Crystal  Symmetry  System  Method  Remark  Result  experimental value
chalcopyrite magnesium silicon arsenide  I-42d  [001], [100] shear strain component = +5.4%  DD-RSH-CAM  -  theoretical minimum direct energy gap 1.712 eV  unstrained MgSiAs2 (I-42d): band gap 1.83 eV
Li₂Ga₂Se₃Te  C2  biaxially strained by +1% in the (010) plane  mBEEF  -  theoretical band-gap energy 2.57 eV  -
LiSrAs  P-6m2  -  SevenNet-l3i5 (machine-learned potential)  -  elastic stiffness constant C44 17.56 GPa; Poisson's ratio (Hill) 0.257; polycrystalline longitudinal elastic wave velocity vl 4.376 km s⁻¹; transverse wave speed cT in a polycrystalline solid 2.502 km s⁻¹; ΘD (elastic) 285.1 K  -
In₂AlGaN₃Sb  Pm  -  DFT-PBEsol  -  polycrystalline longitudinal elastic wave velocity vl 5.076 km s⁻¹; transverse wave speed cT in a polycrystalline solid 2.557 km s⁻¹; ΘD (elastic) 333.6 K  -
NbRuIrMo  Pmmm  on the lattice of NbRuIrCo  DFT (LDA)  -  density of electronic states g(E) within roughly 0.2 eV on either side of the Fermi level 0.920 states/eV per atom; mean carrier speed at the Fermi energy 5.917 10⁵ m/s  -
MgLuYAl  F-43m  -  PET-OMAD-S (machine-learned potential)  without LO-TO splitting  highest optical phonon frequency at Γ 239 cm^-1  -
MnCo₃B₂  Fmm2  -  DFT-r2SCAN  -  total magnetic moment per atom 1.10 μB/atom  -
IrPt₃  Cmmm  -  DFT-r2SCAN  -  electron-phonon coupling constant λ 0.564; 300 K electron mean free path 3.990 nm  -
GdCuO2  P63/mmc  -1% biaxial strain in the (0001) plane  LDA+U  -  largest atomic spin magnetic moment 6.853 μB  -
Ba3Ca  Fm-3m  -  DFT-PBEsol  -  electron-phonon coupling constant λ 0.521; 300 K electron mean free path 3.630 nm  -
Ge₂SnS₂Te  P3m1  -  PET-MAD-S 1.6 (machine-learned potential)  -  Voigt–Reuss–Hill shear modulus 18.94 GPa; Hill Young's modulus EH 46.42 GPa; elastic stiffness constant C11 76.30 GPa; elastic stiffness constant C12 23.12 GPa; elastic stiffness constant C13 21.85 GPa; elastic stiffness constant C33 22.10 GPa  -
Ca₂La₄Pb₂ON  I4/mmm  -  DFT-PBEsol  without LO-TO splitting  highest optical phonon frequency at Γ 349 cm^-1  -
Ca4BiTe2Br  I4/mmm  -  DFT-HSE06  -  highest Γ-point phonon frequency of the simulation cell 179.9 cm^-1  -
Ca₄Pt₂FeNiN₂  I4/mmm  biaxially strained by +0.8% in the (001) plane  DFT-r2SCAN  -  lattice parameter a 7.069 Å; c 7.117 Å; mass per unit volume 6.471 g cm⁻³; average nearest-neighbor distance ⟨dNN⟩ 2.325 Å; minimum first-shell distance around N 1.777 Å; distance from N to its farthest first-shell neighbor 1.781 Å  -
NaSbSe₂  R-3m  keeping the NaGdSe₂ lattice  DFT-r2SCAN  -  theoretical minimum direct energy gap 1.091 eV  unstrained NaSbSe2 (Fm-3m): band gap 1.3 eV (298 K, approximate)
Cs₂Pb₂I₂Cl₃Br  Amm2  [100], [001] shear strain component = +3.6%  DFT (LDA)  -  total energy per atom referenced to zero strain 0.181 meV per atom; σ_shear 0.075 GPa  -